SCAN gives Hg5S3SeTe (space group Imm2) (remark: doubtful: it includes the strain energy of another functional's geometry) a formation energy of -0.2 eV atom⁻¹.
DFT-LDA gives β-lithium orthophosphate (space group Pmn2$_{1}$) (remark: doubtful: it includes the strain energy of another functional's geometry) a formation energy of -2.6 eV atom⁻¹. Experimentally, Li3PO4 (Pmn21) has a formation enthalpy of -2096 kJ/mol (powder, 298.15 K, evaluated thermochemical data).
GGA-PBE predicts that YScO3 (space group Pmm2) has a formation energy of -3.3 eV atom⁻¹.
MACE-MPA-0 (machine-learned potential) gives Ge$_{3}$C (space group P3m1) a formation energy of 0.5 eV atom⁻¹.
GGA-PBEsol predicts that a two-dimensional structure of ordered Ge$_{0.25}$Sn$_{0.75}$O has a formation energy of -1.2 eV atom⁻¹.
GGA-PBE predicts that Ti$_{4}$Al$_{2}$CN (space group P$\bar{3}$m1) (remark: doubtful: it includes the strain energy of another functional's geometry) has a formation energy of -1.0 eV atom⁻¹.
PW91 predicts that ScNbO$_{4}$ (scandium orthoniobate) (space group P$\bar{4}$m2) has a formation energy of -3.0 eV atom⁻¹.
GGA-PBEsol gives ordered In$_{0.5}$Al$_{0.5}$Sb (space group P$\bar{6}$m2) a formation energy of 0.2 eV atom⁻¹.
SevenNet-l3i5 (machine-learned potential) predicts that SnGe$_{2}$Te$_{3}$ (space group I4/mmm) has a formation energy of -0.1 eV atom⁻¹.
PET-OMat-S (machine-learned potential) gives RuCu$_{3}$ (space group C2/m) a formation energy of 0.2 eV atom⁻¹.
GGA-PBE predicts that VMoSe$_{5}$ (space group I4mm) has a formation energy of -0.1 eV atom⁻¹.
PET-OMAD-S (machine-learned potential) predicts that ordered ZnSe$_{0.75}$Te$_{0.25}$ (space group Cm) has a formation energy of -0.6 eV atom⁻¹.
r²SCAN gives Hf$_{2}$MoNb$_{2}$N$_{5}$ (space group I4mm) (remark: doubtful: it includes the strain energy of another functional's geometry) a formation energy of -1.3 eV atom⁻¹.
WC predicts that Li$_{4}$AsH (space group I4$_{1}$/a) has a formation energy of -0.6 eV atom⁻¹.
revPBE predicts that H2TaNbO6 (space group R3) (remark: doubtful: it includes the strain energy of another functional's geometry) has a formation energy of -1.9 eV atom⁻¹.
PBE+U gives Cs$_{2}$RbFeO$_{3}$ (space group P2$_{1}$3) a formation energy of -1.5 eV atom⁻¹.
MACE-MPA-0 (machine-learned potential) predicts that Sr2HfZrO6 (space group P4/mmm) has a formation energy of -3.4 eV atom⁻¹.
GGA-PBE gives Pb$_{2}$ZrSnO$_{6}$ (space group P4/mmm) (remark: doubtful: it includes the strain energy of another functional's geometry) a formation energy of -1.8 eV atom⁻¹.
PET-OMat-S+D3(BJ) (machine-learned potential) gives ZrSn$_{3}$S$_{8}$ (space group R$\bar{3}$m) a formation energy of -0.8 eV atom⁻¹.
PET-OMat-S (machine-learned potential) gives Ga$_{3}$AlN$_{2}$As$_{2}$ (space group P3m1) a formation energy of -0.2 eV atom⁻¹.
optB88-vdW gives InAlO$_{3}$ (space group R32) a formation energy of -2.6 eV atom⁻¹.
GGA-PBEsol gives Mg$_{3}$Sb (space group Pm$\bar{3}$m) a formation energy of -0.2 eV atom⁻¹.
SCAN gives β-CrPO4 (space group Cmcm) (remark: not the ground state; doubtful: it includes the strain energy of another functional's geometry) a formation energy of -2.6 eV atom⁻¹.
GGA-PBEsol gives AuCuSn$_{2}$ (space group P$\bar{3}$m1) a formation energy of -0.2 eV atom⁻¹.